optB88-vdW run on Ge₂SbAsTe₅ (space group P3m1, no. 156) finished: formation enthalpy = -0.1 eV/atom
DFT-PBEsol run on LaYAl₂O₆ (space group R32, no. 155), biaxially strained by +2.4% in the (0001) plane finished: electron effective mass m* = 1.57 mₑ
GW (G0W0@PBE) run on ScTaO₄ (space group P4̄m2, no. 115) finished: calculated lowest direct bandgap = 4.085 eV
DFT-PBEsol run on tetragonal ZrOS, -3.6% (110) biaxial strain, out-of-plane dimension fixed (remark: doubtful: the gap is so narrow that the bands may be inverted) finished: harmonic mean of the directional hole effective masses = 0.448 mₑ
PET-MAD-S 1.6 (machine-learned potential) run on TiSiC₂ (space group P6₃mc, no. 186) finished: C44 = 71.83 GPa, ν_VRH = 0.258, longitudinal sound speed in the polycrystalline material = 9.408 km s⁻¹, vt (polycrystal) = 5.372 km s⁻¹, Debye temperature (elastic) = 783.0 K
TPSS run on VPtSSe3 (space group P3m1) finished: DOS within ~0.2 eV of EF = 0.481 states/eV per atom, spin polarisation of the electronic states near the Fermi level = 75.20 %, maximum spin magnetic moment on a single atom = 1.424 μB
DFT (LDA) run on 2H-WSe₂ finished: VRH shear modulus G = 48.50 GPa, Hill Young's modulus EH = 116.0 GPa, C11 = 208.8 GPa, C12 = 41.03 GPa, C13 = 16.81 GPa [expt.: WSe2 (P63/mmc): Young's modulus 258.6 GPa (monolayer)]
DFT-PBE run on GaB4P5 (space group Cm) finished: electron effective mass m* = 0.31 mₑ
DFT-PBEsol run on In₆P₅As (space group C222, no. 21), biaxially strained by -2.4% in the (001) plane finished: electron effective mass m* = 0.04 mₑ
SCAN run on CaCu₃Os₄O₁₂ (space group Im3̄, no. 204) finished: calculated band gap Eg = 0.0 eV
DFT-PBEsol run on Si (space group Pm3̄m, no. 221), pressure: 2.5 GPa finished: calculated band gap Eg = 0.0 eV [expt.: Si (Fd-3m) at ambient pressure: band gap 1.11 eV (300 K)]
PET-OMAD-S (machine-learned potential) run on Ti₃MoN₂ (space group Imm2, no. 44), biaxially strained by -3% in the (001) plane finished: E_strain = 31.07 meV per atom, direction-averaged in-plane stress σip (positive for tension) = -14.55 GPa
DFT-PBE run on PdNi₃GeSi₃ (space group Pm, no. 6), -2.25% (100) biaxial strain, out-of-plane dimension fixed finished: DOS within ~0.2 eV of EF = 0.278 states/eV per atom, E_strain = 14.89 meV per atom, direction-averaged in-plane stress σip (positive for tension) = -8.407 GPa
DFT-PBE run on MgCu5O6 (space group P3m1) finished: formation enthalpy = -0.8 eV/atom
DFT-PBE run on In₃V₃As₈ (space group Pm, no. 6) finished: d_avg (As site to first-shell neighbours) = 2.487 Å
PBE+U run on Mg2Fe2SiO7 (space group P-421m) finished: calculated Eg sampled on the k-grid (possibly larger than the full-zone gap, set to 0 when less than 0.1 eV) = 3.00 eV
DFT-r2SCAN run on Zr₃Nb₂C₅ (space group I4/mmm, no. 139), lattice parameters set to Ta₃Nb₂C₅ values finished: DOS within ~0.2 eV of EF = 0.262 states/eV per atom
DFT-PBE run on MnRhSi (space group Pnma, no. 62) finished: a-axis lattice constant = 5.977 Å, unit-cell parameter b = 3.814 Å, lattice parameter c = 7.247 Å
DFT-PBEsol run on ScInGaN3 (space group P3m1), -1.6% biaxial strain in the (10-10) plane finished: E_strain = 7.701 meV per atom, direction-averaged in-plane stress σip (positive for tension) = -6.791 GPa
WC run on Heusler TaRu₂Al (space group Fm3̄m, no. 225) finished: V/N = 14 Å³ per atom
PET-MAD-S 1.6+D3(BJ) (machine-learned potential) run on rhombohedral Al₄C₃ finished: V/N = 11 Å³ per atom [expt.: volume 11.42 Å³/atom (diffraction)]
DFT-PBE run on cubic KNbO₃, biaxially strained by -1.5% in the (110) plane finished: V/N = 13 Å³ per atom [expt.: unstrained KNbO3 (P4mm): volume 12.98 Å³/atom (diffraction)]
GFN1-xTB (tight binding) run on alpha-Sn (space group Fd3̄m, no. 227) finished: bulk modulus K = 59 GPa [expt.: bulk modulus 42.5 GPa (semiconducting form)]
PET-OMAD-S (machine-learned potential) run on AlBSb₂, two-dimensional crystal finished: formation enthalpy = 0.8 eV/atom
SevenNet-0+D3(BJ) (machine-learned potential) run on 1T-SnSe2 (space group P-3m1), +1.5% uniaxial strain along [1-100] finished: V/N = 25 Å³ per atom [expt.: unstrained SnSe2 (P-3m1): volume 25.74 Å³/atom (diffraction)]
DFT-PBEsol run on CdTe (space group P6₃/mmc, no. 194), pressure: 1 GPa finished: a-axis lattice constant = 4.217 Å, lattice parameter c = 7.003 Å, volumetric mass density = 7.389 g/cm^3, nearest-neighbor distance averaged over all atoms = 2.999 Å, average nearest-neighbor distance at the 8-coordinate Cd site = 3.125 Å [expt.: CdTe (phase not stated) at ambient pressure: density 5.87 g/cm³ (4 K)]
rev-vdW-DF2 run on SiC (space group P-6m2) (remark: without LO-TO splitting) finished: maximum zone-center phonon frequency (no LO-TO splitting) = 999 cm⁻¹ [expt.: SiC (3-layer polytype, F-43m): highest zone-centre phonon 795 cm⁻¹ (Raman)]
DFT-PBEsol run on MnZrO₃ (space group R3̄, no. 148) finished: calculated band gap Eg = 1.9 eV
DFT-PBE run on TbWFe11 (space group Imm2) finished: a-axis lattice constant = 4.685 Å, unit-cell parameter b = 8.439 Å, lattice parameter c = 8.537 Å
HSEsol run on FeNiCl₄ (space group Cmmm, no. 65) finished: magnetization M = 0.3 μB/atom
DFT (LDA) run on LuFeBC (space group P4mm, no. 99) (remark: doubtful: it includes the strain energy of another functional's geometry) finished: formation enthalpy = -0.3 eV/atom
DFT (LDA) run on GeZr₂TiO₈ (space group Pmm2, no. 25) finished: calculated lowest direct bandgap = 2.093 eV